First-principles data

RhPt₃ [Pm-3m] by DFT-HSE06 -> wavenumber of the lowest-lying optical phonon at the Brillouin zone centre (negative if imaginary) 131.8 cm⁻¹
TaIrP [Pnma] by DFT-PBEsol -> formation energy per atom -0.73 eV/atom
CdI2-type silicon(IV) sulfide by r²SCAN+D3(BJ) -> relative energy E_rel (reference: P6322 structure) -226.6 meV atom⁻¹
CuHfNS [R-3m] by PET-OMat-S (machine-learned potential) -> formation energy per atom -1.13 eV/atom
U₂CoS₅ [C2/c] by MS-PBEl -> calculated energy band gap 0.00 eV
Co₂Cu₅Ni₅ [C2/m], ε_biax = -0.75% in the (001) plane by DFT-r2SCAN (remark: doubtful: the average over energy may be far from the value at the Fermi level itself, and can even change the other way) -> density of states N(E) averaged over approximately E_F ± 0.4 eV 0.834 states/eV per atom
V4Pt3Co [P4/mmm], on the lattice of V4Ru3Co by DFT-PBEsol -> net spin moment 0.07 μB per atom
Gd2CuO4 [I4/mmm], at 8 GPa by DFT-PBEsol -> lattice parameter a 3.811 Å, lattice constant c 11.51 Å, density 8.778 g/cc, average distance from each atom to its closest neighbor 2.093 Å, shortest bond length from O to its first coordination sphere 1.906 Å, largest O–ligand distance in the first coordination shell 2.234 Å [observed: Gd2CuO4 (I4/mmm) at ambient pressure: a = 3.892, c = 11.878 Å (diffraction)]
In₄AlSb₄As [R3m] by DFT-r2SCAN -> formation energy per atom -0.26 eV/atom
VMoB₃ [Cmcm] by DFT-PBEsol -> density of states N(E) averaged over approximately E_F ± 0.4 eV 0.382 states/eV per atom, energy relative to the ordered C2/m structure 41.12 meV atom⁻¹
ZrIrNiSn [R3m], uniaxial [11-20] strain of +2.4% by DFT (LDA) -> density of states N(E) averaged over approximately E_F ± 0.2 eV 0.782 states/eV per atom, average electron speed at the Fermi level 3.001 10⁵ m/s
Ir₃Si₂ [P-3m1], ε_biax = +2% in the (0001) plane by DFT-r2SCAN -> strain component in the direction normal to (0001) -2.475 %
Ag₂CoSiTe₄ [I-4] by DFT-PBEsol (remark: not the ground state) -> density of states N(E) averaged over approximately E_F ± 0.2 eV 0.545 states/eV per atom, spin polarization around the Fermi energy -27.54 %, largest atomic spin magnetic moment 1.699 μB
C₃H₅AuFN [P2₁/m] by HSE06+D3 -> average distance from the F site to its first coordination shell 1.966 Å
ScGe2SbTe5 [P3m1], at 2 GPa by r²SCAN+rVV10 -> lattice parameter a 4.152 Å, lattice constant c 16.81 Å, density 6.286 g/cc, average distance from each atom to its closest neighbor 2.894 Å, shortest bond length from Sb to its first coordination sphere 2.935 Å, largest Sb–ligand distance in the first coordination shell 3.211 Å
CaC₂ (calcium dicarbide) [P-1], input structure: variant 2 in space group P-1 by PBEsol+D3 (remark: doubtful: it includes the strain energy of another functional's geometry) -> relative energy E_rel (reference: I4/mmm structure) 3.67 meV atom⁻¹
carbon dioxide-III, at 2 GPa by r²SCAN+D3(BJ) -> directional harmonic mean hole mass ⟨1/m_h*⟩⁻¹ 2.383 m_0
TaPdHg₂ [P4/mmm] by DFT (LDA) -> mean atomic volume 17.5 Å³ per atom
Sn₃Cd₃SSe₅ [P3m1] by DFT-r2SCAN -> electron effective mass 0.98 m_0
MoO3-II [P21/m], +3% uniaxial strain along [100], other dimensions held by r²SCAN+rVV10 -> strain energy 4.470 meV atom⁻¹, axial stress under uniaxial loading (tensile positive) 3.926 GPa
Zr₂Pt₂GaBi [I-42d], (110)-plane biaxial strain: +2%, cell clamped out of plane by r²SCAN+D3(BJ)-ATM -> directional harmonic mean hole mass ⟨1/m_h*⟩⁻¹ 0.414 m_0, strain energy 16.01 meV atom⁻¹, mean biaxial stress (tension positive) 5.759 GPa
CuGa₂AsSe₂ [I-4m2] by HSE12s -> calculated energy band gap 1.09 eV
MnPtFe₆ [P-6m2] by TM -> density of states N(E) averaged over approximately E_F ± 0.2 eV 1.116 states/eV per atom, spin polarization around the Fermi energy -70.20 %, largest atomic spin magnetic moment 3.420 μB
AsTe [Fm-3m], uniaxial [001] strain of +1% by OFR2 -> mean atomic volume 25.3 Å³ per atom
YMgAl₄ [F-43m] by DFT-r2SCAN -> wavenumber of the lowest-lying optical phonon at the Brillouin zone centre (negative if imaginary) 159.8 cm⁻¹
Ge₂Si₃ [Imma] by r²SCAN0 -> calculated minimum direct band gap 1.754 eV
TiIr2Ga [I4/mmm], -2% uniaxial strain along [001] by DFT-r2SCAN -> density of states N(E) averaged over approximately E_F ± 0.2 eV 0.235 states/eV per atom, average electron speed at the Fermi level 7.377 10⁵ m/s, strain energy 4.568 meV atom⁻¹, axial stress under uniaxial loading (tensile positive) -5.259 GPa
Al₆P₂AsSb₃ [P3m1] by DFT-PBEsol -> polycrystalline shear modulus in the Voigt-Reuss-Hill approximation 32.94 GPa, Young's modulus (Voigt–Reuss–Hill average) 84.38 GPa, elastic stiffness c11 111.7 GPa, elastic stiffness c12 43.07 GPa, elastic stiffness c13 33.45 GPa
HfSnSe₄ [P-3m1], ε_biax = -1% in the (0001) plane by r²SCAN+D3(BJ) -> mean atomic volume 25.4 Å³ per atom
ScIrFeB₂ [I-4m2] by DFT-HSE06 -> bulk elastic modulus 222 GPa
Sr₂AgO₂I [R-3m] by DFT-PBEsol -> polycrystalline shear modulus in the Voigt-Reuss-Hill approximation 18.34 GPa, Young's modulus (Voigt–Reuss–Hill average) 48.99 GPa, elastic stiffness c11 80.57 GPa, elastic stiffness c12 39.84 GPa, elastic stiffness c13 30.92 GPa
KFeTa2O6 [Fm-3m] by DFT-r2SCAN (remark: not the ground state; doubtful: the run may have ended in a false, metastable or unconverged electronic or spin state) -> net spin moment 0.33 μB per atom